formula; space group; system; method; remark; atomic volume [Å³/atom]; lab value
Se5 Ti4; I4/m, tetragonal; -; PBEsol; -; 18.0; -
Cu2 Mo1 Ti3; P3̄m1, trigonal; -; PBEsol; -; 14.4; -
Mg1 Pb1 V1; P4/nmm, tetragonal; at 4 GPa; MS-PBEl; -; 19.3; -
Ag1 Au4 Ni1; P4/mmm, tetragonal; -; HSE06; -; 16.3; -
CaB2C2; I4/mcm; -; r²SCAN; -; 10.6; -
Mg4ScAg; P4/mmm; -; MACE-MPA-0 (machine-learned potential); -; 21.6; -
Pb1 S2 Zn1; Pmn2₁, orthorhombic; -; PBEsol; -; 23.9; -
Rb2NbO3F; I4mm; -; r²SCAN; -; 16.6; -
Hf1 Pt1 Si1; F4̄3m, cubic; at 7.5 GPa; PET-MAD-S 1.6+D3(BJ) (machine-learned potential); -; 17.7; Hf1 Pt1 Si1 (Pnma) at ambient pressure: volume = 15.91 Å³/atom (diffraction)
Ga1 Se3 Sn1; P3̄1m, trigonal; +0.75% biaxial strain in the (0001) plane; r2SCAN+D3(BJ); -; 26.1; -
Hg2 Mg1 S3; Cc, monoclinic; +1.2% uniaxial strain along [010]; PBEsol; -; 24.4; -
F1 N1 Si1 Sn1 Sr6; F4̄3m, cubic; -; HSE06; -; 27.6; -
lanthanum fluoride sulfide; P6₃/mmc, hexagonal; -; PBEsol; -; 18.9; LaSF (P4/nmm): volume = 19.09 Å³/atom (diffraction)
Sc3Pb; Pm-3m; -; LDA; -; 21.7; -
Ge3 Sn1 V4; R3m, rhombohedral; -; r²SCAN; -; 18.1; -
Hf2 N2 S1; Immm, orthorhombic; -; PET-MAD-S 1.6 (machine-learned potential); -; 16.6; -
MgHgTe2; Pmn21; at 1 GPa; PBEsol+D3(BJ); -; 32.0; -
Al4 O8 Si1; C2/m, monoclinic; -; r²SCAN; -; 9.5; -
Mo1 N1 Zr1; P4/nmm, tetragonal; at 8 GPa; MACE-MPA-0 (machine-learned potential); -; 13.3; -
inverse Heusler Mn₂RuSn; -; -; PBEsol; doubtful; 14.0; -
InAl3N3Sb; Pm; -; r2SCAN+SOC; -; 16.1; -
D1a WNi₄; -; -; PET-OMAD-S (machine-learned potential); -; 11.3; volume = 11.67 Å³/atom (diffraction)
Al1 N4 Sc2 Y1; Pm, monoclinic; -; SevenNet-l3i5 (machine-learned potential); -; 13.8; -
Be1 Cl4 Cu2; I4̄2m, tetragonal; -; HSE03; -; 21.1; -
Al1 In4 N5; R3m, rhombohedral; -3% uniaxial strain along [1-100]; PBEsol; -; 14.3; -
L21 TaNi₂Al; -; -; SCAN; -; 12.9; -
Ca1 Lu1 N1 O1; Pmma, orthorhombic; -; PBEsol; -; 15.8; -
Nb2Tl; I4/mmm; -; PBEsol+SOC; -; 19.0; -
Ti2Pt; I4/mmm; -; PBEsol; -; 15.5; -
CaO3; Aea2; +0.5% biaxial strain in the (001) plane; PBEsol; -; 12.0; -
Ag1 Cl6 Cs1 Sn1; P312, trigonal; -; r²SCAN; -; 34.6; -
AlB2N3; P63mc; at 12 GPa; PBEsol; -; 7.1; -